Computed values

Measurements on undoped CdGeP2 (I-42d) find a band gap of 1.8 eV. Within HSE06 hybrid DFT, V substituting for Cd in chalcopyrite CdGeP2 (I-42d) (10% V) (remark: doubtful) is found to have a computed maximum bandgap in the neighbourhood of the Fermi energy of 1.131 eV.
Within HISS, a neutral Ag vacancy (site 2 of 3) in Ag5Zn2Ga4 (P-1) (33-atom cell) is found to have a near-Fermi-level density of states (DOS, window half-width ≈ 0.4 eV) of 0.223 states/eV per atom.
The (010) surface of SrCa2In2Ge (Cmcm) (17.5 Å film) was studied in rev-vdW-DF2, where its vacuum work function equals 2.81 eV.
Within DFT-LDA, Al_Cd (next to 3 S and 1 Se) in Cd6S4SeTe (R3) (1 in 12) (remark: doubtful: it includes the strain energy of another functional's geometry) is found to have an energy of substitution of 0.19 eV.
Within r2SCAN meta-GGA, Nb_Bi in R-phase BiFeO3 (1 in 8) is found to have a lattice parameter a of 5.547 Å, a c-axis lattice parameter of 13.95 Å, an average bond length at the dopant site (6 nearest neighbors) of 2.041 Å and a relative change in volume per atom of -0.507 %.
Within HSE06+D3, a two-dimensional crystal of HfZr2TiS8 (P2) (2 layers) is found to have an electron affinity (EA) of 5.30 eV.
Within DFT (PBEsol), an YMn2Ge2(100) slab (I4/mmm) (7.8 Å film) is found to have a vacuum work function of 4.26 eV.
a SrIr4Ga2Ge4(001) slab (I-42m) (8.9 Å film) was studied in SevenNet-0 (machine-learned potential), where its E_surf equals 0.80 J/m^2.
Within DFT (PBEsol), Cd_Ga in In2GaSb3 (C2/m) (1 in 4) is found to have a lattice parameter a of 6.058 Å, a length of lattice vector b of 5.940 Å, a c-axis lattice parameter of 17.49 Å, an average bond length at the dopant site (8 nearest neighbors) of 3.095 Å and a relative change in volume per atom of 1.571 %.
Zr3TiNi4Ge4 (P-43m) was studied in MACE-MPA-0+D3(BJ) (machine-learned potential), where its cell volume per atom equals 16.1 Å3/atom.
Within PBEsol+DMFT, Cu_Si in D03 Mn3Si (1 in 8) is found to have a largest lasting magnetic moment of any d shell in the paramagnetic regime of 3.028 μB and a maximum instantaneous local moment of a d shell of 3.313 μB.
Within r2SCAN meta-GGA, V_Ru[0] (site 2 of 2) in Ti6Ru7Al16 (Fm-3m) (29-atom cell) is found to have an average outward displacement of the defect's nearest neighbors of -0.013 Å and a displacement d_max of the most displaced host atom of 0.577 Å.
Within DFT (PBEsol), Pt substituting for Ni (site 2 of 3) in MnFe5Ni6 (P4/mmm) (8.33% Pt) is found to have a near-Fermi-level density of states (DOS, window half-width ≈ 0.4 eV) of 0.936 states/eV per atom, a spin polarization P close to the Fermi level of -5.84 %, a net magnetic moment of the simulation cell (spin only) of 35.33 μB and a largest atomic spin magnetic moment of 2.610 μB.
TaMnNi6 (P4/mmm) was studied in r2SCAN+rVV10, where its near-Fermi-level density of states (DOS, window half-width ≈ 0.4 eV) equals 0.558 states/eV per atom, its spin polarization P close to the Fermi level equals -13.71 % and its largest atomic spin magnetic moment equals 3.831 μB.
A neutral In vacancy (next to 3 S) in In6Se3S2 (C2/m) (33-atom cell) was studied in MS0 (remark: doubtful), where its near-Fermi-level density of states (DOS, window half-width ≈ 0.4 eV) equals 0.168 states/eV per atom.
A (010) film of MgIn3Sn2 (about 14 Å thick (on the ordered crystal's own axes), with Ga for the outermost Sn) was studied in TM (remark: doubtful), where its near-Fermi-level density of states (DOS, window half-width ≈ 0.2 eV) equals 0.496 states/eV per atom.
a rock-salt CeN(110) slab (3.5 Å film) was studied in DFT (PBEsol) (remark: doubtful: two programs disagree under PBEsol), where its near-Fermi-level density of states (DOS, window half-width ≈ 0.2 eV) equals 5.087 states/eV per atom.
a Cr3Rh7(110) slab (C2/m) (14.4 Å film) was studied in vdW-DF-cx (remark: not the ground state), where its vacuum work function equals 4.56 eV.
A neutral O interstitial in PtPd4Ni4 (I4/mmm) (27-atom cell, from the pure elements) was studied in r2SCAN+rVV10, where its defect formation energy equals 0.06 eV.
Within rVV10, V_Te[0] (site 1 of 4) in Ga8Te4Se3S (P1) (32-atom cell, from the pure elements) is found to have a defect formation energy of 1.94 eV.
a BaScAuSe3(010) slab (P21/m) (4.1 Å film) was studied in PET-MAD-S 1.6 (machine-learned potential), where its E_surf equals 0.45 J/m^2.
A neutral Se-on-Mo antisite (next to 6 S) in WMo3S4Se4 (P-6m2) (36-atom cell, from the pure elements) was studied in r2SCAN+D3(BJ), where its defect formation energy equals 5.96 eV.
TiNi5Cu2 (I4/mmm) was studied in r2SCAN+rVV10, where its heat of formation equals -0.19 eV/atom.
Rb2Na2ThO4 (C2/m) was studied in r2SCAN meta-GGA, where its computed maximum bandgap in the neighbourhood of the Fermi energy equals 2.425 eV and its computed E_gap (HOMO-LUMO) equals 2.425 eV.